Computed values

At the GGA-PBE level, HgK₂O₂ [I4/mmm, tetragonal] (-3% (110) biaxial strain, out-of-plane dimension fixed) shows a strain energy of 13.42 meV per atom and a ⟨σ∥⟩ (tension positive) of -3.649 GPa.
When Pt3Ga (Pm-3m) is measured, the formation enthalpy is -165 kJ/mol (powder, direct synthesis calorimetry at 1373 K). At the GGA-PBEsol level, L12 Pt3Ga [Pm-3m] shows a ΔHf of -0.45 eV/atom.
At the PET-OMAD-S (machine-learned potential) level, AlIn2Ga3N6 [Cm] (+1.5% uniaxial strain along [100]) shows a strain energy of 1.864 meV per atom and a uniaxial stress σ (positive in tension) of 3.197 GPa.
As measured, HfRu (Pm-3m) has a volume of 16.90 Å³/atom (diffraction). At the LDA level, B2 HfRu shows an atomic volume of 16.1 Å³/atom.
At the SCAN level, AgLi [P3m1, trigonal] (uniaxial strain ∥ [112̄0]: +3%) shows a density of states N(E) averaged over approximately EF ± 0.2 eV of 0.323 states/eV per atom and a mean Fermi velocity ⟨vF⟩ of 10.00 10⁵ m/s.
According to GGA-PBEsol, AlGaNSb [Pmm2, orthorhombic] has a density of states N(E) averaged over approximately EF ± 0.2 eV of 0.320 states/eV per atom and a mean Fermi velocity ⟨vF⟩ of 7.409 10⁵ m/s.
At the WC level, Hf₃PtS₈ [P2/m, monoclinic] shows a calculated energy band gap of 0.80 eV.
At the PET-OMat-S (machine-learned potential) level, C₂Ge₄PbSi₅ [Cm, monoclinic] (+1% (001) biaxial strain) shows an atomic volume of 19.4 Å³/atom.
According to LDA, Cu₂S₃Sn [Cm, monoclinic] (uniaxial strain ∥ [100]: +2%) has a density of states N(E) averaged over approximately EF ± 0.4 eV of 0.351 states/eV per atom.
At the optB88-vdW level, Fe₅Ni₄Pt₃ [Pm, monoclinic] (+2.4% (001) biaxial strain) shows a density of states N(E) averaged over approximately EF ± 0.4 eV of 0.969 states/eV per atom, a DOS spin polarization near EF of -45.87 % and a largest atomic spin magnetic moment of 2.895 μB.
At the GGA-PBE level, AlO₃Sc [C2/c, monoclinic] shows a wavenumber of the lowest-lying optical phonon at the Brillouin zone centre (negative if imaginary) of -199.6 cm^-1.
According to AM05, MoRuPt4Si6 [Pm] (+3.38% shear strain between [010] and [001]) has a density of states N(E) averaged over approximately EF ± 0.4 eV of 0.291 states/eV per atom, a strain energy of 6.572 meV per atom and a tangential stress of 4.314 GPa.
According to PET-OMAD-S (machine-learned potential), GaIn₅P₆ [P31m, trigonal] has a ΔHf of -0.23 eV/atom.
According to LDA, Ge₂NiTi [Pmn2₁, orthorhombic] (-1.5% (001) biaxial strain) has a density of states N(E) averaged over approximately EF ± 0.2 eV of 0.388 states/eV per atom, a strain energy of 5.108 meV per atom and a ⟨σ∥⟩ (tension positive) of -4.229 GPa.
According to revPBE, AgAuLa₂Sb₄ [P4̄m2, tetragonal] has an atomic volume of 27.6 Å³/atom.
At the HSEsol level, As₂GaIn₂P [P3m1, trigonal] (+3% strain along the [0001] axis, no transverse cell relaxation) shows a calculated smallest valence-to-conduction band gap at the same k-point of 0.367 eV.
According to GGA-PBEsol, BaSrTi2O6 [Cm] (+3% shear strain between [100] and [010]) (remark: doubtful) has a directionally averaged hole effective mass (harmonic mean) of 1.194 m_0.
According to GGA-PBE, a sheet of CdZnCl4 (+1.2% biaxial strain in its plane) has a strain energy of 1.086 meV per atom and an average in-plane stress (tensile positive) of 0.539 N/m.
When PtS2 (P-3m1) is measured, the density is 7.85 g/cm³ (300 K) and a = 3.54, c = 5.02 Å (CdI2 type (C6)). According to PBE+D3(BJ), PtS₂ [P3̄m1, trigonal] has a volumetric mass density of 8.330 g/cm3, a mean nearest-neighbour distance of 2.396 Å, a cell length a of 3.584 Å, a unit cell dimension c of 4.644 Å and a mean Pt-site bond distance (CN = 6) of 2.396 Å.
Experimentally, unstrained NZr (Fm-3m) has a volume of 11.99 Å³/atom (diffraction). According to PET-MAD-S 1.6 (machine-learned potential), rock-salt NZr [Fm3̄m, cubic] (+1.5% (001) biaxial strain) has an atomic volume of 12.5 Å³/atom.
When Ag (Fm-3m) is measured, the shear modulus is 28 GPa (single crystal), the Young's modulus is 76 GPa (fcc, 293 K), the C11 is 122.2 GPa (single crystal), the C12 is 93.4 GPa (A1, single crystal, 298 K, adiabatic) and the C44 is 46.1 GPa. According to GGA-PBE, Ag [Fm-3m] has a mean Fermi velocity ⟨vF⟩ of 13.99 10⁵ m/s, a G_VRH of 29.36 GPa, a modulus of elasticity (Hill average) of 79.72 GPa, a c11 of 114.4 GPa, a c12 of 82.79 GPa and a c44 of 44.36 GPa.
According to LAK, Ba₂O₆SnTi [P4/mmm, tetragonal] (+4.5% strain along the [110] axis, no transverse cell relaxation) (remark: doubtful) has a conduction-band effective mass of 0.83 m_0.
At the rev-vdW-DF2 level, AsClTa [R3m, rhombohedral] shows a density of states N(E) averaged over approximately EF ± 0.2 eV of 0.557 states/eV per atom and a mean Fermi velocity ⟨vF⟩ of 3.540 10⁵ m/s.
Experimentally, unstrained MoS4W (alloy, P63/mmc) has a band gap of 1.4 eV (photoluminescence at ambient conditions). According to LDA, MoS₄W [P6̄m2, hexagonal] (+1% (0001) biaxial strain, out-of-plane dimension fixed) has a calculated energy band gap of 0.75 eV.
According to GFN1-xTB (tight binding), Mo₃S₈Ta [Pmm2, orthorhombic] (remark: doubtful: it relaxed to a cell whose proportions differ from the given one's by over 8%) has a density of states N(E) averaged over approximately EF ± 0.4 eV of 0.295 states/eV per atom.
According to rigid-ion Morse (force field), O₈SiSn₃ [C2/m, monoclinic] (-0.5% (001) biaxial strain) has a strain energy of 0.629 meV per atom and a ⟨σ∥⟩ (tension positive) of -1.837 GPa.
According to SevenNet-l3i5 (machine-learned potential), B₂NSb [P3m1, trigonal] (remark: doubtful: it relaxed to a cell whose proportions differ from the given one's by over 8%) has a ΔHf of 0.58 eV/atom.
At the LDA level, Cd₄CsP₃ [R3̄m, rhombohedral] shows a wavenumber of the lowest-lying optical phonon at the Brillouin zone centre (negative if imaginary) of 41.63 cm^-1.
As measured, SSr (Fm-3m) has a formation enthalpy of -110 kcal/mol, or -2.39 eV/atom (298 K). According to PET-OMat-S (machine-learned potential), rock-salt SSr has a ΔHf of -2.16 eV/atom.
According to GGA-PBE, PbGeC2 [P-4m2] (-1% uniaxial strain along [110]) (remark: doubtful: the gap is so narrow that the bands may be crossed or inverted) has a calculated energy band gap of 0.07 eV.
According to HSE06@PBE, CdMgTe₂ [P3m1, trigonal] (+0.75% (0001) biaxial strain) has a calculated energy band gap of 2.08 eV.
According to rev-vdW-DF2, HgPbSSe [R3m, rhombohedral] (under 2 GPa) has a cell length a of 4.190 Å, a unit cell dimension c of 24.16 Å, a volumetric mass density of 7.037 g/cm3, a mean nearest-neighbour distance of 2.663 Å, a d_min(Hg–first shell) of 2.525 Å and a largest Hg–ligand distance in the first coordination shell of 2.751 Å.